DFT results

DFT (PBE) predicts that the (11-20) surface of rhombohedral LaOF in R-3m (8.0 Å film) has an EA of 1.1 eV.
DFT (PBEsol) gives the (110) surface of B2 ScRh (13.5 Å film) a workfunction of 4.1 eV.
DFT (PBE) predicts that trigonal Ti4Al2CN in #164 has an E_f of -1.0 eV per atom.
DFT (PBEsol) gives the (100) surface of monoclinic RuIr in #12 (17.5 Å film) a specific surface energy of 2.8 J m-2.
vdW-DF-cx predicts that MgO in Fm-3m has a calculated lowest direct band-gap energy E_dir of 4.439 eV. Measurements on MgO (Fm-3m) find a band gap of 7.8 eV.
DFT (LDA) predicts that the (100) surface of orthorhombic IrPdSi2 in #31 (5.2 Å film) has an electronic density of states near the Fermi level (within about 0.4 eV) of 0.382 states/eV per atom.
PBE+U gives the (100) surface of orthorhombic ordered Zr0.5Ti0.5O2 in #31 (7.8 Å film) an IP of 7.1 eV.
DFT (LDA) gives the (10-10) surface of anti-CdI2-type dititanium oxide in #164 (12.9 Å film) a specific surface energy of 3.1 J m-2.
DFT (PBE) gives a neutral tungsten vacancy (VW) (site 2 of 2) in monoclinic W3Ag in #10 (24-atom cell) a mean outward NN displacement Δr around the defect of -0.028 Å and a max. displacement of host atoms of 0.348 Å.
DFT (PBEsol) predicts that Sn substituting for Ga in 2H-AgGaO2 in P63/mmc (12.5% Sn) has a calculated largest gap near E_F of 0.296 eV and a calculated electronic gap between occupied and empty levels of 0.000 eV. Experiment gives undoped AgGaO2 (R-3m) an optical gap of 2.38 eV (optical onset).
DFT (LDA) predicts that hexagonal WNbS2Se2 in #187 (remark: doubtful) has an electronic density of states near the Fermi level (within about 0.4 eV) of 0.397 states/eV per atom.
DFT (PBE) gives molybdenum on the tantalum site (MoTa) in hexagonal tantalum phosphide in #187 (under -1.2% of biaxial strain in the (0001) plane, 1 in 18) an a-axis length of 3.281 Å, a lattice parameter c of 3.352 Å, a mean distance between the dopant and its 6 nearest neighbours of 2.506 Å and a change in cell volume per atom of -0.441 %.
SevenNet-l3i5 (machine-learned potential) predicts that monoclinic Nb3AsP2 in #5 has an E_f of -0.9 eV per atom.
PET-MAD-S 1.6 (machine-learned potential) gives a neutral S vacancy in lautite (CuAsS) in Pnma (24-atom cell, from the pure elements) an E_form of 2.1 eV.
r²SCAN+D3(BJ) predicts that iodine on the selenium site (ISe) (next to 3 Hf) in trigonal HfZrSe2Te2 in #156 (1 in 8) (remark: doubtful) has an electronic density of states near the Fermi level (within about 0.4 eV) of 0.217 states/eV per atom.
DFT (LDA) predicts that rhombohedral germanium monosulfide in #160 has an ω_max(Γ) of the simulation cell of 186.6 cm⁻¹.
DFT (PBEsol) gives the (001) surface of monoclinic Cu3Al2 in #12 (5.2 Å film) a workfunction of 4.6 eV.
r²SCAN+rVV10 gives rhombohedral CdHg3Zn4Se8 in #160 (remark: doubtful: it includes the strain energy of another functional's geometry) an enthalpy of mixing ΔH_mix from the R3m end members CdZnSe2 and HgZnSe2 of 0.258 meV per atom.
DFT (PBEsol) predicts that AgS in C2/c has a calculated bandgap energy of 0.0 eV.
PBE+D3(BJ) gives a neutral selenium vacancy (VSe) (site 3 of 3) in a sheet of ordered GeS0.5Se1.5 (36-atom cell) an electronic density of states near the Fermi level (within about 0.4 eV) of 0.222 states/eV per atom.
DFT (r2SCAN) predicts that the (110) surface of YPtSb in F-43m (4.6 Å film) has a specific surface energy of 1.2 J m-2.
DFT (PBEsol) gives the (110) surface of tetragonal hafnium orthosilicate in #141 (9.4 Å film) a calculated bandgap energy of 4.3 eV. Measurements on bulk HfSiO4 (amorphous) find a band gap of 6.0 eV.
DFT (PBEsol) predicts that the (001) surface of paratellurite (tellurium dioxide) (7.4 Å film) has a specific surface energy of 0.1 J m-2.
DFT (PBE) gives the (100) surface of tetragonal ordered Mo0.5W0.5Si2 in #129 (9.7 Å film) a calculated bandgap energy of 0.0 eV.
MACE-MPA-0+D3(BJ) (machine-learned potential) predicts that the (110) surface of B3 aluminium phosphide (7.7 Å film) has a specific surface energy of 1.1 J m-2.
DFT (PBE) predicts that the (110) surface of rock-salt PbTe in Fm-3m (7.0 Å film) has a specific surface energy of 0.4 J m-2.
hybrid DFT (HSE06) predicts that monoclinic LuScTaNbO8 in #3 (remark: doubtful: it includes the strain energy of another functional's geometry) has an enthalpy of mixing ΔH_mix from the P2 end members Lu2TaNbO8 and Sc2TaNbO8 of 9.590 meV per atom.
PBE+D3 gives a neutral As vacancy (site 3 of 5) in Ga4AlAs5 in Cm (30-atom cell) (remark: doubtful) a total magnetic moment per cell of 0.246 μ_B and a maximum local spin moment of 0.078 μ_B.
DFT (PBE) gives the (100) surface of Cs2PdI6 in I4/mmm (18.5 Å film) an EA of 5.4 eV.
DFT (PBE) gives monoclinic MgSn2Pb2Se3Te2 in #8 a volume per atom of 30 A^3/atom.
DFT (PBE) gives the (11-20) surface of rhombohedral Al2CS in #160 (10.4 Å film) a specific surface energy of 1.1 J m-2.
DFT (LDA) gives O substituting for N (site 4 of 4) in α-Si3N4 in P31c (1 in 16) an a-axis length of 7.762 Å, a lattice parameter c of 5.607 Å, a mean distance between the dopant and its 3 nearest neighbours of 1.793 Å and a change in cell volume per atom of 0.614 %.